{"compound": "Ga₂AlAs₃", "space_group": "I4̄m2", "system": "external pressure of 0.5 GPa", "method": "GGA-PBEsol", "calculated minimum vertical band gap [eV]": 0.881}
{"compound": "Li2HgSnSeTe3", "space_group": "Cm", "method": "evGW@r2SCAN", "calculated minimum vertical band gap [eV]": 1.623}
{"compound": "ordered MgSe₀.₄Te₀.₆", "space_group": "I4̄m2", "system": "+1.6% [001] uniaxial strain, lateral dimensions fixed", "method": "r²SCAN", "calculated minimum vertical band gap [eV]": 2.746}
{"compound": "AuBO₂", "space_group": "Cc", "method": "HSE", "calculated minimum vertical band gap [eV]": 2.412}
{"compound": "ordered Ga₀.₈Al₀.₂As₀.₄P₀.₆", "space_group": "Imm2", "method": "HISS", "calculated minimum vertical band gap [eV]": 2.531, "direction-averaged hole mass mh (harmonic mean) [m0]": 0.227}
{"compound": "ordered Mg₀.₂₅Hg₀.₇₅Te₀.₂₅Se₀.₇₅", "space_group": "Cm", "method": "rSCAN", "calculated minimum vertical band gap [eV]": 0.265}
{"compound": "CdTlN3O6", "space_group": "R3", "method": "AM05", "calculated minimum vertical band gap [eV]": 2.028}
{"compound": "ZrMo₂O₈", "space_group": "C2/m", "system": "under +1.12% shear between [100] and [010]", "method": "r2SCAN+D3(BJ)", "calculated minimum vertical band gap [eV]": 3.513}
{"compound": "ordered GaP₀.₅Sb₀.₅", "space_group": "P4̄m2", "method": "LC-ωPBE", "calculated minimum vertical band gap [eV]": 5.240}
{"compound": "ilmenite-type ZnTiO₃", "space_group": "R3̄", "system": "+2.4% biaxial strain parallel to (0001), zero out-of-plane strain", "method": "HISS", "calculated minimum vertical band gap [eV]": 5.483, "experiment": "unstrained ZnTiO3 (R-3): band gap = 3.1 eV"}
{"compound": "SnGe2SiO8", "space_group": "Cmmm", "method": "HSE", "calculated minimum vertical band gap [eV]": 3.885}
{"compound": "InAl4BP6", "space_group": "P3m1", "system": "on the lattice of InAl4BAs6", "method": "HSEsol+SOC", "calculated minimum vertical band gap [eV]": 0.790}
{"compound": "LaTaO₄", "space_group": "I4₁/a", "system": "external pressure of 1.5 GPa", "method": "vdW-DF3-opt1", "calculated minimum vertical band gap [eV]": 4.759}
{"compound": "ordered CdSn₀.₅Si₀.₅Sb₂", "space_group": "I4̄", "method": "r²SCAN", "calculated minimum vertical band gap [eV]": 0.244}
{"compound": "ZnSe", "space_group": "R3m", "method": "EV93", "calculated minimum vertical band gap [eV]": 2.010, "experiment": "ZnSe (cubic, F-43m): band gap = 2.67 eV (300 K)"}
{"compound": "ordered CdS₀.₂Se₀.₂Te₀.₆", "space_group": "R3m", "system": "+1.6% uniaxial strain parallel to [0001]", "method": "HSE", "calculated minimum vertical band gap [eV]": 0.912, "strain-induced change in total energy [meV atom⁻¹]": 1.483, "uniaxial stress σ (positive in tension) [GPa]": 0.939}
{"compound": "CaMgPd₂O₆", "space_group": "Amm2", "method": "DFT-LDA", "calculated minimum vertical band gap [eV]": 1.160}
{"compound": "Sr₄SnTe₅", "space_group": "I4/mmm", "system": "+0.75% uniaxial strain parallel to [001]", "method": "WC", "calculated minimum vertical band gap [eV]": 0.851}
{"compound": "ordered Mg₀.₅Zn₀.₅O", "space_group": "Cmmm", "system": "external pressure of 4.5 GPa", "method": "DSH", "calculated minimum vertical band gap [eV]": 5.389, "experiment": "Mg0.5Zn0.5O (alloy, P63mc): band gap = 4.5 eV (film)"}
{"compound": "ordered ZnSn₀.₅Si₀.₅O₃", "space_group": "R3", "method": "GW (G₀W₀@PBEsol)", "calculated minimum vertical band gap [eV]": 4.479}
{"compound": "ordered SnCdS₀.₅Se₁.₅", "space_group": "R3m", "system": "fixed Sn₂Ge₂SSe₃ cell", "method": "HSEsol", "remark": "doubtful: the gap is so narrow that the bands may be crossed or inverted", "calculated minimum vertical band gap [eV]": 0.679}
{"compound": "AuZrPO₅", "space_group": "C2/c", "method": "r²SCAN", "calculated minimum vertical band gap [eV]": 2.856}
{"compound": "LiIn₂AlCl₆", "space_group": "Fm3̄m", "method": "LDA (VWN)", "remark": "doubtful: the result may owe much to the strain of another method's geometry", "calculated minimum vertical band gap [eV]": 3.259}
{"compound": "GaAl3N4", "space_group": "R3m", "system": "+1% biaxial strain in the (0001) plane", "method": "HSE", "calculated minimum vertical band gap [eV]": 4.394, "experiment": "Al0.75Ga0.25N (alloy, wurtzite, P63mc): band gap = 5.25 eV (film, 300 K, deep-UV photoluminescence)"}
{"compound": "LuScNb₂O₈", "space_group": "Cm", "system": "fixed LuAlNb₂O₈ cell", "method": "r²SCAN", "calculated minimum vertical band gap [eV]": 3.928}
{"compound": "AcGaF₆", "space_group": "R3̄m", "method": "HSE", "calculated minimum vertical band gap [eV]": 8.557}
{"compound": "SrB₂HfO₆", "space_group": "R3̄c", "system": "fixed BaB₂HfO₆ cell", "method": "DD-PBE0", "calculated minimum vertical band gap [eV]": 8.177}
{"compound": "wolframite-type MgWO4", "space_group": "P2/c", "system": "+1.12% shear strain between [100] and [010]", "method": "HSE", "calculated minimum vertical band gap [eV]": 4.938, "experiment": "unstrained MgWO4 (wolframite, monoclinic, P2/c): band gap = 4.06 eV"}
{"compound": "PbNb₂O₆", "space_group": "C2/m", "system": "+3% biaxial strain parallel to (001), zero out-of-plane strain", "method": "HSE", "calculated minimum vertical band gap [eV]": 4.306, "strain-induced change in total energy [meV atom⁻¹]": 21.19, "half-trace of the in-plane stress tensor (compression negative) [GPa]": 7.160}
{"compound": "ZnS", "space_group": "Pmmn", "method": "GGA-PBEsol", "calculated minimum vertical band gap [eV]": 2.040, "experiment": "ZnS (cubic, F-43m): band gap = 3.68 eV (298 K)"}
{"compound": "ordered Mg₀.₄Cd₀.₂Zn₀.₄Te", "space_group": "Imm2", "method": "r²SCAN", "calculated minimum vertical band gap [eV]": 1.882}
{"compound": "ordered Al₂CS₀.₅Se₀.₅", "space_group": "I4̄", "system": "under +3.6% shear between [100] and [001]", "method": "TM", "calculated minimum vertical band gap [eV]": 1.354}